{"formula": "Ti2CuAl", "sg": "Pmmm", "xc": "r2SCAN meta-GGA", "density of states within about 0.2 eV of the Fermi level [states/eV per atom]": 0.779}
{"formula": "tetragonal YIn2AlP4", "sg": "I4/mmm", "xc": "SCAN+rVV10", "density of states within about 0.2 eV of the Fermi level [states/eV per atom]": 0.269}
{"formula": "CoPdSi", "sg": "P4/nmm", "xc": "MS-PBEl", "density of states within about 0.2 eV of the Fermi level [states/eV per atom]": 0.705}
{"formula": "hexagonal Nb2Cu", "sg": "P63/mmc", "xc": "HSE06 hybrid DFT", "density of states within about 0.2 eV of the Fermi level [states/eV per atom]": 0.641}
{"formula": "hexagonal Cu6BiSn", "sg": "P-6m2", "xc": "DFT-LDA", "density of states within about 0.2 eV of the Fermi level [states/eV per atom]": 0.287}
{"formula": "trigonal Au4Ga3Sb3", "sg": "P3m1", "xc": "HSE06 hybrid DFT", "density of states within about 0.2 eV of the Fermi level [states/eV per atom]": 0.318}
{"formula": "tetragonal CrCu5", "sg": "P4/mmm", "xc": "GGA-PBEsol", "remark": "not the ground state; doubtful", "density of states within about 0.2 eV of the Fermi level [states/eV per atom]": 0.543}
{"formula": "NbSn2S3Te2Se", "sg": "Cm", "xc": "DFT-LDA", "remark": "doubtful", "density of states within about 0.2 eV of the Fermi level [states/eV per atom]": 0.366}
{"formula": "Rb3ReH6", "sg": "Fm-3m", "xc": "AM05", "density of states within about 0.2 eV of the Fermi level [states/eV per atom]": 0.650, "spin polarisation near the Fermi level [%]": -100, "largest spin moment on one atom [μB]": 1.278}
{"formula": "orthorhombic IrCo2RuSi4", "sg": "Pmmm", "xc": "TPSS", "density of states within about 0.2 eV of the Fermi level [states/eV per atom]": 0.416}
{"formula": "Hf3Te2", "sg": "I4/mmm", "case": "+2.25% uniaxial strain along [100], other dimensions held", "xc": "r²SCAN+D3(BJ)", "density of states within about 0.2 eV of the Fermi level [states/eV per atom]": 0.420, "energy relative to the unstrained cell [meV/atom]": 5.652, "uniaxial stress, positive in tension [GPa]": 3.242}
{"formula": "cubic Ni2CuZn", "sg": "Fm-3m", "xc": "r2SCAN meta-GGA", "density of states within about 0.2 eV of the Fermi level [states/eV per atom]": 0.257, "mean Fermi velocity [10⁵ m/s]": 6.371}
{"formula": "orthorhombic CaRhSe3", "sg": "Cmcm", "case": "+1% biaxial strain in the (001) plane", "xc": "r2SCAN meta-GGA", "density of states within about 0.2 eV of the Fermi level [states/eV per atom]": 0.541, "energy relative to the unstrained cell [meV/atom]": 1.443, "mean in-plane stress, positive in tension [GPa]": 1.061}
{"formula": "Hf2NbGa2", "sg": "P4/mbm", "case": "on the lattice of Ta2NbGa2", "xc": "BLYP", "density of states within about 0.2 eV of the Fermi level [states/eV per atom]": 0.779}
{"formula": "Ti", "sg": "P6/mmm", "xc": "HSE06 hybrid DFT", "density of states within about 0.2 eV of the Fermi level [states/eV per atom]": 0.469, "mean Fermi velocity [10⁵ m/s]": 2.275}
{"formula": "hexagonal CeAgCd", "sg": "P-62m", "case": "on the lattice of CeCuCd", "xc": "GGA-PBEsol", "density of states within about 0.2 eV of the Fermi level [states/eV per atom]": 2.190}
{"formula": "rhombohedral Sn2TaZrO6", "sg": "R3m", "xc": "WC", "density of states within about 0.2 eV of the Fermi level [states/eV per atom]": 0.496}
{"formula": "cubic MnIr2Sn", "sg": "Fm-3m", "case": "on the lattice of MnIr2Ga", "xc": "MS-PBEl", "density of states within about 0.2 eV of the Fermi level [states/eV per atom]": 0.451, "mean Fermi velocity [10⁵ m/s]": 3.839, "spin polarisation near the Fermi level [%]": 16.47, "largest spin moment on one atom [μB]": 3.767}
{"formula": "gray As", "sg": "R-3m", "xc": "HSE06+D3(BJ)", "remark": "doubtful: the k-mesh, or the interpolation on it, may be too coarse", "density of states within about 0.2 eV of the Fermi level [states/eV per atom]": 0.038}
{"formula": "hexagonal La3O", "sg": "P6322", "case": "on the lattice of Y3O", "xc": "r2SCAN meta-GGA", "density of states within about 0.2 eV of the Fermi level [states/eV per atom]": 1.066}
{"formula": "trigonal Sn3S4Te2", "sg": "P-3m1", "case": "on the lattice of Ti3S4Te2", "xc": "optB88-vdW", "density of states within about 0.2 eV of the Fermi level [states/eV per atom]": 0.401}
{"formula": "rhombohedral Co6Al", "sg": "R-3", "xc": "GGA-PBEsol", "density of states within about 0.2 eV of the Fermi level [states/eV per atom]": 1.334, "spin polarisation near the Fermi level [%]": -72.86, "largest spin moment on one atom [μB]": 1.669}
{"formula": "Au4CuBi4", "sg": "I-42m", "case": "at 6 GPa", "xc": "r2SCAN meta-GGA", "density of states within about 0.2 eV of the Fermi level [states/eV per atom]": 0.430}
{"formula": "Y3Ir", "sg": "Cmcm", "xc": "N12", "remark": "doubtful: the average over energy may be far from the value at the Fermi level itself, and can even change the other way", "density of states within about 0.2 eV of the Fermi level [states/eV per atom]": 1.311}
{"formula": "gamma′-trinickel aluminide", "sg": "Pm-3m", "xc": "OFR2", "density of states within about 0.2 eV of the Fermi level [states/eV per atom]": 0.710, "mean Fermi velocity [10⁵ m/s]": 2.732, "spin polarisation near the Fermi level [%]": -55.81, "largest spin moment on one atom [μB]": 0.283, "observed": "ordered moment = 0.075 μB (cubic Cu3Au type (L1_2), for Ni, magnetisation)"}
{"formula": "trigonal NiCu2", "sg": "P-3m1", "xc": "BLYP+SOC", "density of states within about 0.2 eV of the Fermi level [states/eV per atom]": 0.580}
{"formula": "NiAs-type aluminum arsenide", "sg": "P63/mmc", "case": "-1% uniaxial strain along [0001]", "xc": "GGA-PBEsol", "density of states within about 0.2 eV of the Fermi level [states/eV per atom]": 0.189, "mean Fermi velocity [10⁵ m/s]": 7.061, "energy relative to the unstrained cell [meV/atom]": 0.452, "uniaxial stress, positive in tension [GPa]": -0.859}
{"formula": "rhombohedral NbPd2Au", "sg": "R-3m", "case": "on the lattice of VPd2Au", "xc": "WC", "density of states within about 0.2 eV of the Fermi level [states/eV per atom]": 0.694, "mean Fermi velocity [10⁵ m/s]": 5.603}
{"formula": "tetragonal SrCuO2", "case": "+1.5% uniaxial strain along [001]", "xc": "PBEsol+SOC", "density of states within about 0.2 eV of the Fermi level [states/eV per atom]": 0.180, "mean Fermi velocity [10⁵ m/s]": 6.699}
{"formula": "tetragonal TiW2CrN2", "sg": "P4mm", "xc": "HSE06 hybrid DFT", "density of states within about 0.2 eV of the Fermi level [states/eV per atom]": 0.196}
{"formula": "trigonal RuNb3C2N2", "sg": "P3m1", "case": "on the lattice of TaNb3C2N2", "xc": "DFT-LDA", "density of states within about 0.2 eV of the Fermi level [states/eV per atom]": 0.465}
{"formula": "monoclinic AgAuS2", "sg": "C2/m", "case": "+1.5% biaxial strain in the (010) plane", "xc": "r²SCAN+D3(BJ)", "density of states within about 0.2 eV of the Fermi level [states/eV per atom]": 0.084, "energy relative to the unstrained cell [meV/atom]": 1.824, "mean in-plane stress, positive in tension [GPa]": 1.017}